Computed values

Formula & Symmetry & System & observed & Method & Heat of formation [eV atom⁻¹] \\
\hline
Cu3SBr & Fmm2 & - & - & r2SCAN & -0.16 \\
Ca2TiS4 & Cmmm & - & - & PBEsol & -1.77 \\
β-Li$_{3}$TaO$_{4}$ & C2/c & - & - & r2SCAN & -2.71 \\
GdOF & R-3m & - & formation enthalpy = -1201 kJ/mol (powder, 298 K, oxide melt drop solution calorimetry) & r2SCAN & -4.11 \\
Ca3Pb2Bi2O12 & R-3 & - & - & r²SCAN+rVV10 & -1.79 \\
TlCl$_{3}$ & P$\bar{6}$2c & - & TlCl3 (C2/m): formation enthalpy = -315.2 kJ/mol (298 K) & r²SCAN+rVV10 & -0.89 \\
NaLiAl$_{2}$O$_{4}$ & R$\bar{3}$m & - & - & HSE06 & -2.73 \\
V$_{2}$Au$_{6}$AlC & P2/m & no spin & - & r2SCAN & -0.26 \\
CdI2-type TiTe$_{2}$ & - & - & formation enthalpy = -50.9 kcal/mol & r²SCAN+D4 & -0.83 \\
RbKSi2H6 & R3m & - & - & PBE & -0.10 \\
K$_{2}$Cu$_{9}$S$_{7}$ & Imm2 & - & - & r2SCAN & -0.49 \\
Al3AsTe3 & Cm & - & - & HSE06+D3 & -0.49 \\
Li2MgO2 & P-3m1 & - & - & BEEF-vdW & -2.21 \\
ZrCu$_{4}$Ga$_{2}$Al$_{6}$ & Immm & - & - & PBE & -0.22 \\
pyrite-type SnO2 & Pa-3 & - & SnO2 (rutile, P42/mnm): formation enthalpy = -138.8 kcal/mol & r2SCAN & -1.77 \\
PbMn$_{2}$O$_{6}$ & P$\bar{3}$1m & - & - & r²SCAN+U & -1.61 \\
LaMgIrSn$_{2}$ & P4/nmm & - & - & r2SCAN & -0.69 \\
CsInF$_{4}$ & Cmcm & - & - & r2SCAN & -2.93 \\
KPtGe$_{3}$ & I4mm & - & - & r²SCAN+rVV10 & -0.30 \\
Pb4ZnF10 & Fmm2 & - & - & r2SCAN & -2.56 \\
Ta$_{2}$Au & Cmme & - & - & r2SCAN & -0.05 \\
C$_{11}$H$_{9}$O$_{10}$ & P$\bar{3}$ & - & - & PBE0 & -0.74 \\
Mg(IO$_{3}$)$_{2}$ & P2$_{1}$ & - & - & r2SCAN & -0.98 \\
Na$_{3}$DyCl$_{6}$ & P$\bar{3}$1c & - & - & r²SCAN+rVV10 & -2.36 \\
FeB-type ZrGe & - & - & - & r2SCAN & -0.88 \\
CdZn$_{25}$OS$_{25}$ & R3 & - & - & HSE06 & -0.97 \\
CsCu$_{3}$O$_{2}$ & P2$_{1}$/m & - & - & r²SCAN+rVV10 & -0.74 \\
shandite-type Pd$_{3}$Tl$_{2}$S$_{2}$ & - & - & - & r²SCAN+rVV10 & -0.42 \\
Zr$_{2}$Al$_{6}$H & P4/mmm & - & - & r2SCAN & -0.32 \\
PdTl & Pm-3m & - & - & r²SCAN+rVV10 & -0.17 \\
4H-ZnS & - & - & ZnS (sphalerite, F-43m): formation enthalpy = -206 kJ/mol, or -1.068 eV/atom (298 K) & r²SCAN+rVV10 & -0.97 \\
Be$_{4}$WO$_{7}$ & P6$_{3}$mc & - & - & r2SCAN & -2.73 \\